Calculated properties

[DFT-HSE06] FeAs2 (space group Pnnm) (remark: doubtful: the k-points may have missed a band edge, or a crossing of bands): computed min. direct gap = 1.751 eV
[DFT-HSE06] Ba2SrB2O6 (space group R-3m): computed min. direct gap = 5.224 eV
[r2SCAN+rVV10] AsNO (space group Cc): computed min. direct gap = 3.725 eV
[GW (G₀W₀@r2SCAN)] BaY2O4 (space group Cmcm): computed min. direct gap = 4.602 eV
[evGW0@PBEsol] PbZn4SSe4 (space group R3m): computed min. direct gap = 1.639 eV
[SOGGA] rutile GeO2: computed min. direct gap = 1.646 eV; vs experimental value: band gap 4.68 eV (rutile, 10 K, optical absorption)
[DD-r2SCANH] CdCl2 (space group P3m1): computed min. direct gap = 6.579 eV; vs experimental value: CdCl2 (R-3m): band gap 6.4 eV (single crystal, near-normal-incidence reflectance)
[mBJ] TiZr2Se3S3 (space group P1): computed min. direct gap = 1.155 eV
[mBEEF] Y3CuPbS7 (space group P63): computed min. direct gap = 0.901 eV
[r2SCAN+D3(BJ)] SrZrSi2O7 (space group C2), +2% biaxial strain parallel to (001): computed min. direct gap = 5.113 eV
[GW (G₀W₀@r2SCAN)] ordered Mg0.25Hg0.75S (space group P-43m): computed min. direct gap = 1.283 eV
[DFT-HSE06] PbNb2O6 (space group C2/m), +3% biaxial strain parallel to (001): computed min. direct gap = 4.093 eV, strain energy per atom = 16.35 meV/atom, average in-plane normal stress (+ tensile, − compressive) = 5.777 GPa
[DD-RSH-CAM+SOC] SnSTe (space group I212121), -2% strain applied along the [100] axis: computed min. direct gap = 2.137 eV
[B1WC] BaMgAu2V2O8 (space group P-3): computed min. direct gap = 3.550 eV
[DFT-PBEsol] Ba2InO3F (space group P4/nmm), -2% biaxial strain parallel to (001): computed min. direct gap = 3.131 eV
[GLLB-SC] half-Heusler HfPtGe: computed min. direct gap = 1.634 eV
[DD-r2SCANH] ZnAsS3 (space group C2/m), +1% biaxial strain parallel to (001): computed min. direct gap = 3.143 eV
[DFT-HSE06] Cs2AuAs (space group Cmcm): computed min. direct gap = 1.566 eV, hole effective mass mh* harmonically averaged over directions = 0.995 m0
[DFT-HSE06] InGa3P3Sb (space group R3m), on the lattice of InAl3P3Sb: computed min. direct gap = 0.321 eV
[DFT-HSE06] HfSSe (space group Pnma): computed min. direct gap = 1.624 eV
[SCAN] Zn3SSe2 (space group P3m1): computed min. direct gap = 1.887 eV
[r2SCAN+D4] Al3As2Sb (space group Imm2): computed min. direct gap = 1.369 eV
[DFT-HSE06] InGaY2N4 (space group R3m), uniaxial [11-20] strain of +3.6%, laterally clamped: computed min. direct gap = 1.532 eV
[evGW0@r2SCAN] GaAl2As3 (space group C2221): computed min. direct gap = 1.887 eV
[AM05] SrScAgS3 (space group Cmcm): computed min. direct gap = 1.481 eV
[DFT-HSE06] 2H-AlN: computed min. direct gap = 5.621 eV; vs experimental value: band gap 6.02 eV
[HSE06+D3] fluorite-type SrCl2, uniaxial [110] strain of -2.4%, laterally clamped: computed min. direct gap = 6.793 eV, strain energy per atom = 3.356 meV/atom, uniaxial stress σ (positive in tension) = -1.396 GPa; vs experimental value: unstrained SrCl2 (Fm-3m): band gap 7.5 eV
[DFT-HSE06] ScGaN2 (space group P4/nmm): computed min. direct gap = 1.500 eV
[SCAN+rVV10] cubic perovskite LiTaO3: computed min. direct gap = 3.575 eV; vs experimental value: LiTaO3 (R3c): smallest direct gap 4.9 eV (298 K)
[DFT (LDA)] double perovskite LiBa2ReO6 (space group Fm-3m): computed min. direct gap = 1.985 eV
[GLLB-SC] MgTiF6 (space group Fm-3m), constrained to the MgZrF6 lattice: computed min. direct gap = 7.600 eV
[DFT-HSE06] Ba3SrPb2S8 (space group C2): computed min. direct gap = 2.650 eV, hole effective mass mh* harmonically averaged over directions = 0.743 m0, Voigt–Reuss–Hill shear modulus = 14.49 GPa, Hill Young's modulus EH = 37.23 GPa, ν_VRH = 0.285, longitudinal sound speed in the polycrystalline material = 3.246 km/s